Calculated properties

wurtzite indium phosphide (P6₃mc, no. 186), +4.5% shear strain between [11-20] and [0001]
functional: HSE06
remark: without LO-TO splitting
top zone-centre optical mode: 336 cm-1
experiment: InP (F-43m): highest zone-centre phonon 304 cm⁻¹ (at room temperature, by Raman scattering, on a single crystal)

AgC₂Hf₄S (P-6m2, no. 187)
functional: BEEF-vdW
average volume per atom: 16.0 Å^3/atom

B7P2As3Sb2 (R3m)
functional: PBEsol
Debye temperature (elastic): 649.7 K

Cu3Sn (P63/mmc), -2% biaxial strain in the (0001) plane
functional: r2SCAN
remark: without LO-TO splitting
top zone-centre optical mode: 219 cm-1

CdHg₄Se₃Te₂ (Imm2, no. 44), +1.6% biaxial strain in the (001) plane
functional: SOGGA
remark: without LO-TO splitting
top zone-centre optical mode: 171 cm-1

S₂SeSr₅Te₂ (C2/m, no. 12)
functional: PBEsol
longitudinal sound velocity v_l (polycrystalline): 4.190 km s⁻¹
isotropic aggregate V_S: 2.458 km s⁻¹
Debye temperature (elastic): 258.6 K

aluminum niobate (Cmmm, no. 65)
functional: HSE06
lattice parameter a: 6.358 Å
b: 6.494 Å
unit-cell edge length c: 2.978 Å
ρ: 4.968 g/cm³
average distance from each atom to its closest neighbor: 1.939 Å

Cu₃S₄Ti (P-43m, no. 215)
functional: HSE12s+SOC
remark: doubtful: the average over energy may be far from the value at the Fermi level itself, and can even change the other way
average DOS within approximately ±0.2 eV of the Fermi level: 0.625 states/eV per atom

AuPSr₂ (R3m, no. 160)
functional: rSCAN
remark: doubtful: it includes the strain energy of another functional's geometry
E_f: -1.00 eV/atom

indium bismuthide (P6₃mc, no. 186)
functional: PBEsol
remark: without LO-TO splitting
top zone-centre optical mode: 146 cm-1

AlGa₃InN₅ (R3m, no. 160), +1.6% biaxial strain in the (0001) plane, other dimensions held
functional: r2SCAN+D4+SOC
calculated minimum direct band gap: 1.143 eV

Ba₄Cd (P-1, no. 2)
functional: r2SCAN
lattice parameter a: 4.342 Å
b: 8.165 Å
unit-cell edge length c: 8.163 Å
ρ: 4.085 g/cm³
average distance from each atom to its closest neighbor: 3.619 Å
average distance from Ba to its 2 nearest neighbors: 3.620 Å

CsRb2I3 (P-3m1)
functional: PET-MAD-S 1.6 (machine-learned potential)
single-crystal elastic constant C44: 9.20 GPa
Poisson's ratio from the Hill-averaged bulk and shear moduli: 0.245
longitudinal sound velocity v_l (polycrystalline): 2.202 km s⁻¹
isotropic aggregate V_S: 1.279 km s⁻¹
Debye temperature (elastic): 112.4 K

In₃Ir₂Sc₃ (P-62m, no. 189), on the lattice of Ti3Ir2In3
functional: mBEEF
average DOS within approximately ±0.2 eV of the Fermi level: 0.570 states/eV per atom

As₃GaIn₄Sb₂ (R3m, no. 160), +0.5% biaxial strain in the (11-20) plane
functional: SOGGA
strain energy: 0.367 meV/atom
mean in-plane stress (negative in compression): 0.448 GPa

NbNiCuAl (P63mc)
functional: HISS
calculated electronic band gap: 0.00 eV